First-principles data

With PBE, we obtain for A15 Cr3Ga [Pm-3n] a net spin moment of 0.00 μB per atom.
With r²SCAN+D4, we obtain for RhTi [P4/mmm] a local spin moment on Ti of 0.27 μ_B.
As measured, Mo3Si (Pm-3n) has a volume of 14.58 Å³/atom (diffraction). With PBEsol, we obtain for A15 Mo3Si [Pm-3n] an atomic volume of 14.4 Å³ per atom.
With PBE+D3, we obtain for Yb3K6P5S20 [C2/c] an atomic volume of 27.4 Å³ per atom.
Measurements on Rb (Im-3m) find a = 5.7 Å (bcc, A2, 273 K). With BLYP, we obtain for bcc Rb a lattice parameter a of 5.750 angstrom.
In experiments on InN (P63mc), the C12 is 104 GPa (298 K). In experiments on InN (P63mc), the C11 is 225 GPa (film, grazing-incidence inelastic x-ray scattering) and the C13 is 108 GPa (film, grazing-incidence inelastic x-ray scattering). With r²SCAN+D3, we obtain for wurtzite InN [P63mc] an isotropic shear modulus of 56.3 GPa, an effective isotropic Young modulus Y of 149 GPa, an isotropic Poisson ratio ν of 0.326, an elastic constant C11 of 226 GPa, an elastic constant C12 of 114 GPa and an elastic constant C13 of 95.1 GPa.
Experiment gives EuSe (Fm-3m) a cohesive energy of 861.8 kJ/mol (atomisation enthalpy at 298.15 K, weighted average of three measurements, Knudsen effusion mass spectrometry). Calculations on rock-salt EuSe with r2SCAN yield an E_coh of 4.69 eV per atom.
With PET-OMATPES (a learned potential that was trained on r²SCAN), at its own relaxed structure and not DFT's, we obtain for Ag2Lu [I4/mmm] an atomic volume of 20.0 Å³ per atom.
When Ba3MgSb2O9 (P63/mmc) is measured, the static permittivity is 21.5 (ceramic, at 5.1 GHz). With PBE0, we obtain for Ba3MgSb2O9 [P63/mmc] a static εr of 18.8.
Calculations on B2 AlRu [Pm-3m] with PBEsol yield a net spin moment of 0.00 μB per atom.
With PBE0, we obtain for orthorhombic PbCsBr3 a formation enthalpy of -1.44 eV per atom.
When SbI3 (R-3) is measured, the formation enthalpy is -100.4 kJ/mol (298 K). With vdW-DF3-opt2, we obtain for rhombohedral SbI3 a formation enthalpy of -0.33 eV per atom.